compound & space group & case & method & remark & result & observed \\
\hline
rhombohedral tungsten molybdenum nitride WMoN & R3m, No. 160 & (11$\bar{2}$0) surface, 4.3 Å slab & MACE-MPA-0 (machine-learned potential) & - & surface energy 2.23 J/m² & - \\
L12 Ga$_{3}$Lu & - & - & GGA-PBE & - & calculated band gap 0.00 eV & band gap = 0 eV (a metal, no gap) \\
Ni3Sn-type InTi$_{3}$ & - & (0001) surface, 4.7 Å slab & GGA-PBEsol & - & work function 4.34 eV & - \\
monoclinic InScSi$_{2}$O$_{7}$ & C2, No. 5 & Sb atom occupying a Si lattice site ($\mathrm{Sb_{Si}}$), 1 out of 6 & r2SCAN+D3(BJ)-ATM & doubtful: it includes the strain energy of another functional's geometry & substitution energy 6.82 eV & - \\
tetragonal cadmium mercury telluride CdHgTe$_{2}$ & P$\bar{4}$m2, No. 115 & Sb atom occupying a Te lattice site ($\mathrm{Sb_{Te}}$), 1 out of 16 & GGA-PBEsol & - & substitution energy 1.07 eV & - \\
rhombohedral C (carbon) & R$\bar{3}$m, No. 166 & two-dimensional crystal, 3-layer slab & rev-vdW-DF2 & - & cleavage energy 0.34 J/m² & - \\
BaCaF2Cl2 & P4mm & Se substituting for F, 1 in 8 & SevenNet-0 (machine-learned potential) & doubtful & substitution energy 5.06 eV & - \\
trigonal elemental selenium & P3$_{2}$21, No. 154 & - & r2SCAN+D3(BJ) & - & lattice constant c 5.022 Å & a = 4.36, c = 4.95 Å (298 K, crystalline) \\
4H-carborundum & P6$_{3}$mc, No. 186 & (10$\bar{1}$0) surface, hydrogen-terminated film, 8.0 Å thick & HSE06@PBE & - & calculated smallest direct gap 3.774 eV & bulk SiC (cubic, F-43m): smallest direct gap = 6.0 eV (300 K) \\
NbN (niobium(III) nitride) & - & slab cut parallel to the (11$\bar{2}$0) plane, thickness ~9 Å, Ta replacing the outermost Nb atoms & GGA-PBEsol & - & density of states within about 0.2 eV of the Fermi level 0.555 states/eV per atom & - \\
rhombohedral AgNaClBr & R3m, No. 160 & (11$\bar{2}$0) surface, 8.1 Å slab & GGA-PBE & - & ionization potential 5.56 eV & - \\
zirconium ruthenium tungsten silicide Zr$_{3}$RuW$_{2}$Si$_{3}$ & - & slab cut parallel to the (010) plane, ~12 Å slab cut parallel to {10-10} of the hexagonal parent structure, with C occupying the outermost Si sites & HSE06 hybrid DFT & - & calculated band gap 0.00 eV & - \\
trigonal NbSi$_{3}$C$_{4}$ & P3m1, No. 156 & vanadium atom occupying a Nb lattice site, 1 out of 4 & GGA-PBEsol & - & substitution energy -0.35 eV & - \\
trigonal MoWSe$_{3}$Te & P3m1, No. 156 & - & HSE06 hybrid DFT & doubtful: the step to a band edge, which was taken from another method's bands, may not hold here & calculated widest gap near the Fermi level 1.243 eV; calculated gap between filled and empty levels 1.243 eV & - \\
2H-WSSe & - & two-dimensional crystal, 3-layer slab & r2SCAN+rVV10 & - & mean electron effective mass 0.33 electron masses & - \\
β-FeB & Pnma & (001) surface, 7.9 Å film & GGA-PBEsol & - & work function 4.84 eV & FeB (Pnma): work function = 3.6 eV \\
monoclinic GaInSbP & Cm, No. 8 & - & GGA-PBEsol & - & density 5.247 g/cm³; mean distance to the nearest neighbour 2.485 Å; lattice constant a 7.297 Å; lattice constant b 12.64 Å; lattice constant c 6.944 Å; β of the conventional cell 90.01 ° & - \\
monoclinic Mo$_{2}$WS$_{3}$Se$_{3}$ & Cm, No. 8 & Sb atom occupying a Se lattice site ($\mathrm{Sb_{Se}}$) (next to 3 Mo), 1 out of 9 & PET-OMat-S+D3(BJ) (machine-learned potential) & - & substitution energy 1.45 eV & - \\
orthorhombic TiSi (titanium monosilicide) & Cmmm, No. 65 & (010) surface, 16.4 Å slab & r2SCAN meta-GGA & - & surface energy 1.20 J/m² & - \\
costibite cobalt sulfoantimonide & Pmn2$_{1}$, No. 31 & (010) surface, 9.7 Å slab & r2SCAN meta-GGA & doubtful & density of states within about 0.2 eV of the Fermi level 0.243 states/eV per atom & - \\
corundum-type In2O3 & R-3c & (0001) surface, 7.4 Å film & GGA-PBE & - & ionization potential 6.55 eV & In2O3 (Ia-3): ionisation energy = 8.15 eV \\
CdI2-type GeI2 & P-3m1 & sheet, 2 layers & DFT-LDA & - & electron affinity 4.18 eV & - \\
BiSbTe2 & P3m1 & - & PBE+D3(BJ) & - & lattice constant a 4.360 Å; lattice constant c 23.58 Å & - \\
monoclinic zirconium tin sulfide ZrSn$_{3}$S$_{8}$ & C2/m, No. 12 & neutral S vacancy ($\mathrm{V_{S}}$) (site 1 of 4), 24-atom host supercell & DFT-LDA & - & calculated gap between filled and empty levels 0.000 eV & - \\
rutile VO2 & P42/mnm & - & vdW-DF-cx & doubtful: it includes the strain energy of another functional's geometry & formation energy -2.60 eV per atom & formation enthalpy = -713 kJ/mol (tetragonal) \\
rhombohedral SnMgSTe & R3m, No. 160 & (11$\bar{2}$0) surface, 6.1 Å slab & GGA-PBE & doubtful: it includes the strain energy of another functional's geometry & surface energy 0.23 J/m² & - \\
trigonal calcium zinc antimonide CaZn$_{2}$Sb$_{2}$ & P$\bar{3}$m1, No. 164 & Sn atom occupying a Sb lattice site ($\mathrm{Sn_{Sb}}$), 1 out of 12 & DFT-LDA & doubtful: it includes the strain energy of another functional's geometry & substitution energy 0.69 eV & - \\
TlSe-type thallium indium selenide & - & - & r2SCAN meta-GGA & - & volume 28.9 Å³ per atom & volume = 27.77 Å³/atom (diffraction) \\
beta-molybdenum monoboride & Cmcm, No. 63 & (001) surface, 7.7 Å slab & r2SCAN meta-GGA & doubtful: it includes the strain energy of another functional's geometry & surface energy 3.58 J/m² & - \\
low quartz (silicon(IV) oxide) & - & - & PBE0@PBE & - & calculated band gap 8.46 eV & band gap = 9.0 eV (quartz, approximate) \\
Ga$_{2}$NAs & - & slab cut parallel to the (11$\bar{2}$0) plane, roughly 7 angstroms thick, using the ordered phase's crystallographic axes, outermost arsenic atoms replaced by phosphorus & r2SCAN+rVV10 & - & ionization potential 5.29 eV & - \\
Hf$_{3}$Se$_{5}$Te & - & two-dimensional crystal & HSE06 hybrid DFT & - & ionization potential 5.58 eV & - \\